{"formula": "RuTiPb2O6", "sg": "Pmm2", "case": "(001) in-plane biaxial strain of +0.8%", "xc": "DFT (PBE)", "lattice constant a [Å]": 3.987, "lattice constant b [Å]": 8.085, "lattice constant c [Å]": 3.957, "density [g/cm³]": 8.585, "mean distance to the nearest neighbour [Å]": 2.067, "shortest distance from Pb to its first shell of neighbours [Å]": 2.561}
{"formula": "Zn3P2", "sg": "Pn-3m", "case": "under 8 GPa", "xc": "DFT (PBE)", "volume [Å³/atom]": 17.0, "measured": "Zn3P2 (P42/nmc) at ambient pressure: volume 18.59 Å³/atom (diffraction)"}
{"formula": "rock-salt GeSe", "sg": "Fm-3m", "xc": "rev-vdW-DF2", "energy of formation [eV/atom]": -0.25, "measured": "GeSe (Pnma): formation enthalpy -50.3 kJ/mol, or -0.261 eV/atom (298.15 K, fluorine combustion calorimetry)"}
{"formula": "ordered GaTe0.25Se0.25S0.5", "sg": "P3m1", "case": "(0001) in-plane biaxial strain of -0.8%", "xc": "PBE+D3(BJ)", "strain normal to the (0001) plane [%]": 0.462}
{"formula": "rock-salt ScN", "case": "(001) in-plane biaxial strain of +2%", "xc": "revTPSS", "lowest optical phonon at the zone centre (negative if imaginary) [cm⁻¹]": 260.9}
{"formula": "sinoite (Si2N2O)", "case": "uniaxial strain ∥ [100]: +2%, transverse dimensions constant", "xc": "PET-OMat-S (machine-learned potential)", "remark": "without LO-TO splitting", "top optical phonon [cm-1]": 1010}
{"formula": "tetragonal TiH2", "case": "(001) in-plane biaxial strain of -1.6%", "xc": "r2SCAN meta-GGA", "remark": "without LO-TO splitting", "top optical phonon [cm-1]": 1384}
{"formula": "PrN", "sg": "Fm-3m", "xc": "MACE-MPA-0 (machine-learned potential)", "volume [Å³/atom]": 17.7, "measured": "volume 17.07 Å³/atom (diffraction)"}
{"formula": "ordered W0.4Mo0.6N", "sg": "P-6m2", "case": "+0.8% [0001] uniaxial strain", "xc": "MACE-MPA-0 (machine-learned potential)", "energy relative to the unstrained cell [meV/atom]": 1.547, "uniaxial stress, positive in tension [GPa]": 6.287}
{"formula": "SbTaO4", "sg": "Cmmm", "xc": "SevenNet-l3i5 (machine-learned potential)", "volume [Å³/atom]": 13.9, "measured": "SbTaO4 (Pnna): volume 13.37 Å³/atom (diffraction)"}
{"formula": "PI3", "sg": "R-3", "case": "under 2 GPa", "xc": "DFT-LDA", "calculated band gap [eV]": 1.71}
{"formula": "B11 CuTi", "xc": "EAM (force field)", "volume [Å³/atom]": 14.8, "measured": "volume 14.22 Å³/atom (diffraction)"}
{"formula": "InBaCsP2", "sg": "P-4m2", "xc": "DFT-LDA", "volume [Å³/atom]": 38.8}
{"formula": "TiSi", "sg": "Cmmm", "case": "-1% [010] uniaxial strain", "xc": "DFT (PBE)", "volume [Å³/atom]": 14.6}
{"formula": "Fe4DyLu", "sg": "F-43m", "case": "(001) in-plane biaxial strain of -1.2%", "xc": "SCAN", "calculated band gap [eV]": 0.00}
{"formula": "ScInSe3", "sg": "P6_3/mmc", "xc": "r2SCAN+rVV10", "mean electron mass [m_e]": 0.10}
{"formula": "Ge3C5", "sg": "P-43m", "case": "lattice fixed to that of Si3C5", "xc": "DFT (PBEsol)", "remark": "without LO-TO splitting", "top optical phonon [cm-1]": 937}
{"formula": "MoV2TaO6", "sg": "R3", "case": "-0.5% [0001] uniaxial strain", "xc": "CHGNet 0.3.0 (machine-learned potential)", "remark": "doubtful: it relaxed to a cell whose proportions differ from the given one's by over 8%", "volume [Å³/atom]": 12.0}
{"formula": "ordered PbZr0.5Ti0.5O3", "sg": "I4mm", "case": "+0.8% [001] uniaxial strain", "xc": "DFT (PBEsol)", "lattice constant a [Å]": 5.658, "lattice constant c [Å]": 8.362, "density [g/cm³]": 8.059, "mean distance to the nearest neighbour [Å]": 2.048, "shortest distance from Pb to its first shell of neighbours [Å]": 2.540, "longest distance from Pb to its first shell of neighbours [Å]": 2.872}
{"formula": "SnPb2S2Te", "sg": "Immm", "case": "(001) in-plane biaxial strain of -3%", "xc": "DFT-LDA", "calculated band gap [eV]": 0.00}
{"formula": "ordered In0.25Al0.75As", "sg": "Cm", "xc": "SevenNet-l3i5+D3(BJ) (machine-learned potential)", "volume [Å³/atom]": 24.2}
{"formula": "Ti", "sg": "Im-3m", "xc": "optB88-vdW", "density of states within about 0.2 eV of the Fermi level [states/eV per atom]": 2.218, "mean Fermi velocity [10⁵ m/s]": 3.058}
{"formula": "PtCo", "sg": "Pmma", "xc": "EAM (force field)", "shear modulus (Hill average) [GPa]": 51.90, "Young's modulus (Hill average) [GPa]": 144.6, "Poisson's ratio (Hill average)": 0.393, "longitudinal speed of sound in a polycrystal [km/s]": 4.210, "transverse speed of sound in a polycrystal [km/s]": 1.769, "elastic Debye temperature [K]": 255.2, "measured": "PtCo (phase not stated): Young's modulus 196.13 GPa (tempered after quenching, partly ordered)"}
{"formula": "MoVSe3S", "sg": "P3m1", "case": "under 2 GPa", "xc": "HSE06 hybrid DFT", "net moment [μB/atom]": 0.17}
{"formula": "NiScO3", "sg": "P4mm", "case": "lattice fixed to that of ScFeO3", "xc": "DFT (PBEsol)", "largest spin moment on one atom [μB]": 0.659}
{"formula": "MoC", "sg": "Fm-3m", "case": "lattice fixed to that of VC", "xc": "DFT-LDA", "density of states within about 0.2 eV of the Fermi level [states/eV per atom]": 0.524}
{"formula": "AlCu2ScO4", "sg": "P312", "xc": "SevenNet-0 (machine-learned potential)", "energy of formation [eV/atom]": -2.23}
{"formula": "ordered Y3Sc0.5Ga0.5N4", "sg": "R-3m", "xc": "r2SCAN meta-GGA", "mean electron mass [m_e]": 0.30}
{"formula": "Al2In2S5O", "sg": "C2", "case": "uniaxial strain ∥ [100]: +2%, transverse dimensions constant", "xc": "DFT (PBEsol)", "hole mass (harmonic mean over directions) [m_e]": 1.075, "energy relative to the unstrained cell [meV/atom]": 3.092, "uniaxial stress, positive in tension [GPa]": 2.719}
{"formula": "WSSe", "case": "free-standing 2D crystal, +0.75% equibiaxial in-plane strain", "xc": "GFN1-xTB (tight binding)", "energy relative to the unstrained cell [meV/atom]": 1.386, "mean in-plane stress, positive in tension [N/m]": 0.951}
{"formula": "L12 PtFe3", "xc": "DFT (PBEsol)", "volume [Å³/atom]": 12.4, "measured": "volume 14.49 Å³/atom (diffraction)"}
{"formula": "Ti2PbSrO6", "sg": "Pmm2", "xc": "PBE0", "calculated band gap [eV]": 4.58, "measured": "Pb0.5Sr0.5TiO3 (alloy): optical gap 3.55 eV (film)"}